First-principles data

Calculations on HfCl4 [P2/c] (+2% biaxial strain in the (001) plane) with rev-vdW-DF2 yield an a of 6.413 angstrom, a lattice constant b of 7.500 angstrom, a c of 6.157 angstrom, a ρ of 3.818 g/cc, a mean nearest-neighbour distance of 2.381 angstrom and a minimum distance from Cl to its nearest neighbors of 2.313 angstrom. Experiment gives HfCl4 (P2/c) a = 6.327, b = 7.377, c = 6.2 Å (diffraction, on the paper's own axes). Experiment gives unstrained HfCl4 (P2/c) a density of 3.9 g/cm³. With HSE, we obtain for tetragonal Nb3WMo4 [P4/mmm, no. 123] a single-crystal elastic constant C33 of 452.0 GPa, a single-crystal elastic constant C44 of 65.31 GPa, a Hill-averaged Poisson ratio of 0.332, a longitudinal acoustic velocity (polycrystalline average) of 5.929 km s⁻¹, a transverse acoustic velocity v_T in polycrystalline form of 2.974 km s⁻¹ and a θ_D^el of 392.1 K. With HSE, we obtain for Re3Ge [Pm-3n] a formation enthalpy of 0.49 eV/atom. With PET-MAD-S 1.6 (machine-learned potential), we obtain for WTiSi2 [Pmn21] (remark: doubtful: it relaxed to a cell whose proportions differ from the given one's by over 8%) a cell volume per atom of 14.3 A^3/atom. With r²SCAN, we obtain for monoclinic Si2C3 [C2/m, no. 12] a cell volume per atom of 10.0 A^3/atom. With r2SCAN+SOC, we obtain for orthorhombic HfRh [Pmma, no. 51] (remark: doubtful: it includes the strain energy of another functional's geometry) a formation enthalpy of -0.89 eV/atom. In experiments on HfRh (phase not stated), the formation enthalpy is -191.6 kJ/mol (standard enthalpy, calorimetry at 1400 K, high-temperature mixing calorimetry). With GGA-PBEsol, we obtain for ZnTl3AsSe4 [P1] a formation enthalpy of -0.20 eV/atom. Calculations on tetragonal Sr2Ag2PtO2Se2 [I4/mmm, no. 139] with MACE-MPA-0 (machine-learned potential) (remark: doubtful: it relaxed to a cell whose proportions differ from the given one's by over 8%) yield a single-crystal elastic constant C44 of 20.32 GPa, a Hill-averaged Poisson ratio of 0.371, a longitudinal acoustic velocity (polycrystalline average) of 3.481 km s⁻¹, a transverse acoustic velocity v_T in polycrystalline form of 1.577 km s⁻¹ and a θ_D^el of 198.2 K. With HSE, we obtain for monoclinic MgMn2HgSTe3 [Pm, no. 6] (remark: not the ground state) a magnetization M of 1.25 μB per atom. With r²SCAN, we obtain for tetragonal AgCu3 [P4/nmm, no. 129] an average DOS within approximately ±0.2 eV of the Fermi level of 0.285 states/eV per atom. Calculations on rhombohedral Sr2TeI2 [R-3m, no. 166] with vdW-DF-cx yield a single-crystal elastic constant C13 of 14.27 GPa, a single-crystal elastic constant C33 of 26.62 GPa, a single-crystal elastic constant C44 of 12.04 GPa and a Hill-averaged Poisson ratio of 0.280. Calculations on tetragonal Co2VSi2 [I4/mmm, no. 139] with DFT-LDA (remark: without LO-TO splitting) yield a highest Γ-point phonon frequency of 598 cm^-1. Calculations on KMnCl3 [Pm-3m] (-3% biaxial strain in the (111) plane, other dimensions held) with HSE (remark: doubtful: two programs disagree under PBEsol) yield an energy relative to the unstrained structure of 12.29 meV/atom. Calculations on orthorhombic RhNiAgIn3 [Amm2, no. 38] (-1% (001) biaxial strain) with BEEF-vdW yield a cell volume per atom of 17.9 A^3/atom. Calculations on cubic PtTi [P2_13, no. 198] (at the lattice parameters of PtAl) with r²SCAN yield a longitudinal acoustic velocity (polycrystalline average) of 4.671 km s⁻¹, a transverse acoustic velocity v_T in polycrystalline form of 0.763 km s⁻¹ and a θ_D^el of 106.6 K. Calculations on cubic Li2CdIn [F-43m, no. 216] with r²SCAN yield an average DOS within approximately ±0.2 eV of the Fermi level of 0.247 states/eV per atom and an avg. Fermi velocity v_F of 11.33 10⁵ m/s.